1. In3AlO6 in Cm, at 4 GPa: RPBE atomic volume 13 Å^3/atom
2. hexagonal ordered Si0.5Sn0.5 in P6_3/mmc, No. 194: GFN1-xTB (tight binding) atomic volume 27 Å^3/atom
3. monoclinic GaAlO3 in C2/m: CHGNet 0.3.0+D3(BJ) (machine-learned potential) atomic volume 10 Å^3/atom
4. tetragonal ordered Ga0.75Al0.25As in P-4m2, No. 115: DFT-PBEsol atomic volume 23 Å^3/atom
5. AuAgSn3 in C2, +3% uniaxial strain along [100]: DFT-PBEsol atomic volume 23 Å^3/atom
6. rhombohedral ordered Mg0.5Zn0.5O in R3m, No. 160, under 6 GPa pressure: DFT (LDA) atomic volume 11 Å^3/atom
7. monoclinic ZrMoWTiO8 in Pm, No. 6: DFT-PBEsol atomic volume 11 Å^3/atom
8. YIn2AlN4 in I4/mmm, at 8 GPa: MACE-MPA-0+D3(BJ) (machine-learned potential) atomic volume 12 Å^3/atom
9. rhombohedral ordered HgSe0.4Te0.6 in R3m, No. 160, ε_biax = +3% in the (001) plane: DFT-PBE atomic volume 36 Å^3/atom
10. hexagonal close-packed aluminium: DFT-PBEsol atomic volume 16 Å^3/atom; vs experimental value: Al (Fm-3m): volume 16.60 Å³/atom (diffraction)
11. tetragonal TaBi2SbO10 in P4mm, No. 99: DFT-PBEsol atomic volume 21 Å^3/atom
12. 2H-AuAlO2 in P6_3/mmc, No. 194, ε_biax = +1% in the (0001) plane: DFT-PBEsol atomic volume 11 Å^3/atom
13. tetragonal Ba2FeMoSe6 in I4/m, No. 87, under 6 GPa pressure: DFT-PBEsol (remark: doubtful) atomic volume 22 Å^3/atom
14. trigonal TiWN in P31m, No. 157, ε_biax = +2.4% in the (0001) plane: DFT-PBE atomic volume 13 Å^3/atom
15. hexagonal ZnTe (zinc telluride) in P6_3mc, No. 186, -0.75% [11-20] uniaxial strain: Stillinger-Weber (force field) atomic volume 28 Å^3/atom; vs experimental value: unstrained ZnTe (F-43m): volume 28.08 Å³/atom (diffraction)
16. trigonal Li2CaSiO4 (lithium calcium orthosilicate) in P3_121, No. 152, +2.4% [0001] uniaxial strain: PET-OMat-S (machine-learned potential) atomic volume 11 Å^3/atom; vs experimental value: unstrained Li2CaSiO4 (I-42m): volume 10.33 Å³/atom (diffraction)
17. InSbSTe2 in R3m: PBE+D3(BJ) atomic volume 28 Å^3/atom
18. Ni8GeSi3 in Pm, -2.4% uniaxial strain along [001]: DFT-PBE atomic volume 11 Å^3/atom
19. TiSnS4 in Cmmm: PET-OMat-S (machine-learned potential) atomic volume 22 Å^3/atom
20. monoclinic Pb6S5Se in P2/m, No. 10: DFT-r2SCAN atomic volume 27 Å^3/atom
21. tetragonal Zn2SiO4 (zinc orthosilicate) in I-42d, No. 122, ε_biax = +0.75% in the (001) plane: rigid-ion Morse (force field) atomic volume 11 Å^3/atom; vs experimental value: unstrained Zn2SiO4 (R-3): volume 12.42 Å³/atom (diffraction)
22. monoclinic SrC2N2S2 in C2/c, No. 15: DFT-PBEsol atomic volume 19 Å^3/atom; vs experimental value: volume 19.12 Å³/atom (diffraction)
23. zinc-blende SiGe in F-43m: PET-OMAD-S (machine-learned potential) atomic volume 21 Å^3/atom
24. inverse spinel nickel gallium oxide in Imma, No. 74: PBE+U atomic volume 10 Å^3/atom
25. tetragonal Sc2O2Se in I4/mmm, No. 139, under 6 GPa pressure: CHGNet 0.3.0 (machine-learned potential) atomic volume 14 Å^3/atom
26. tetragonal ordered Hf0.5Zr0.5O2 in P-4m2, No. 115, +1.6% [001] uniaxial strain: DFT-PBEsol atomic volume 11 Å^3/atom
27. Pb2SbNbO6 in P4/mmm: MACE-MPA-0 (machine-learned potential) atomic volume 15 Å^3/atom
28. tetragonal AgCuCo in I4mm, No. 107, under 3 GPa pressure: vdW-DF atomic volume 14 Å^3/atom
29. tetragonal La2Sc2SnSi in I4mm, No. 107, ε_biax = -0.5% in the (001) plane: DFT-PBE atomic volume 28 Å^3/atom
30. rock-salt germanium(II) sulfide in Fm-3m, No. 225: AM05 atomic volume 19 Å^3/atom; vs experimental value: GeS (Pnma): volume 20.48 Å³/atom (diffraction)
31. Pb2InPO6 in Pmm2: rev-vdW-DF2 atomic volume 14 Å^3/atom
32. rhombohedral ordered Sn0.25Ge0.75 in R3m, No. 160, ε_biax = +1% in the (11-20) plane: PBE+D3(BJ) atomic volume 27 Å^3/atom